Calculated properties

Q: What does SevenNet-l3i5+D3(BJ) (machine-learned potential) give for monoclinic ordered Hf0.5Zr0.5O2 [P21/c]?
A: The elastic Debye temperature is 503.0 K.

Q: What does r2SCAN meta-GGA give for nickel (initial structure: fcc)?
A: The elastic Debye temperature is 515.3 K.
As measured, it has a Debye temperature of 440 K (calorimetric, fit at T near theta/2).

Task: estimate the GFN1-xTB (tight binding) result for NiAs-type aluminum phosphide.
Answer: elastic Debye temperature 368.6 K
When AlP (F-43m) is measured, the Debye temperature is 687 K (300 K).

Task: estimate the MACE-MPA-0 (machine-learned potential) result for trigonal MoRuN2 [P-3m1].
Answer: elastic Debye temperature 539.5 K

Task: estimate the rev-vdW-DF2 result for tetragonal CsRbNaScF6 [P4/nmm].
Answer: elastic Debye temperature 327.0 K

Task: estimate the PET-OMat-S (machine-learned potential) result for tetragonal ordered ZnSe0.5Te0.5 [P-4m2].
Answer: elastic Debye temperature 233.7 K

Task: estimate the PET-OMAD-S (machine-learned potential) result for In4PAs2Sb [Pmm2].
Answer: elastic Debye temperature 224.9 K

Task: estimate the PET-OMAD-S+D3(BJ) (machine-learned potential) result for monoclinic Ga6P4SbAs [Cm].
Answer: elastic Debye temperature 354.4 K

Task: estimate the DFT (PBEsol) result for tetragonal PdRu [P4/mmm] (keeping the NiRu lattice).
Answer: elastic Debye temperature 574.1 K

Q: What does MACE-MPA-0+D3(BJ) (machine-learned potential) give for rock-salt zinc oxide?
A: The elastic Debye temperature is 510.6 K.
As measured, ZnO (wurtzite, P63mc) has a Debye temperature of 416 K (extrapolated to 0 K).

Task: estimate the DFT (PBEsol) result for orthorhombic magnesium metasilicate [Imm2] (initial space group Imm2).
Answer: elastic Debye temperature 800.6 K
Experiment gives MgSiO3 (enstatite, Pbca) a Debye temperature of 731 K (from elastic constants, from room-temperature mean sound velocity).

Q: What does DFT (PBE) give for TaWMo2P4 [Pmm2]?
A: The elastic Debye temperature is 506.0 K.

Q: What does DFT (PBEsol) give for ε-titanium hydride [I4/mmm]?
A: The elastic Debye temperature is 459.4 K.

Q: What does MACE-MPA-0 (machine-learned potential) give for tetragonal calcium digermanide [I4/mmm]?
A: The elastic Debye temperature is 202.7 K.

Q: What does GFN1-xTB (tight binding) give for hexagonal-diamond germanium (initially hexagonal diamond)?
A: The elastic Debye temperature is 285.0 K.
In the lab, Ge (Fd-3m) shows a Debye temperature of 374 K (compiled low-temperature limit).

Q: What does PBE+D3 give for rhombohedral LiSbSe2 [R-3m]?
A: The elastic Debye temperature is 267.6 K.

Task: estimate the PET-OMat-S (machine-learned potential) result for orthorhombic iron(III) tantalate [F222].
Answer: elastic Debye temperature 393.4 K

Task: estimate the optB88-vdW result for Cd5Se4Te [Imm2].
Answer: elastic Debye temperature 165.1 K

Q: What does AM05 give for tetragonal ordered Nb0.5Ta0.5C [P4/mmm]?
A: The elastic Debye temperature is 645.3 K.

Q: What does PET-OMAD-S (machine-learned potential) give for tetragonal lithium niobate [P4/mbm]?
A: The elastic Debye temperature is 683.4 K.
When LiNbO3 (R3c) is measured, the Debye temperature is 569.2 K (293 K, from elastic constants, Hill average from single-crystal elastic constants, resonance).

Q: What does DFT (PBEsol) give for MoZrN2 [P4/mmm] (on the lattice of HfZrN2)?
A: The elastic Debye temperature is 515.7 K.

Task: estimate the Stillinger-Weber (force field) result for rhombohedral ordered CdSe0.5Te0.5 [R3m].
Answer: elastic Debye temperature 216.3 K

Task: estimate the PET-MAD-S 1.6 (machine-learned potential) result for orthorhombic ordered AlP0.4As0.6 [Imm2].
Answer: elastic Debye temperature 432.8 K

Q: What does DFT (PBE) give for rhombohedral YInN2 [R-3m]?
A: The elastic Debye temperature is 458.6 K.